## perovskite KZnF3, pressure: 5 GPa
DFT-r2SCAN results
remark: without LO-TO splitting
ω_max(Γ): 484 cm-1
lab value: KZnF3 (Pm-3m): highest zone-centre phonon = 408 cm⁻¹ (at room temperature, by infrared reflectivity, on a single crystal)

## TiTaWAg in P4mm
MACE-MPA-0 (machine-learned potential) results
remark: without LO-TO splitting
ω_max(Γ): 238 cm-1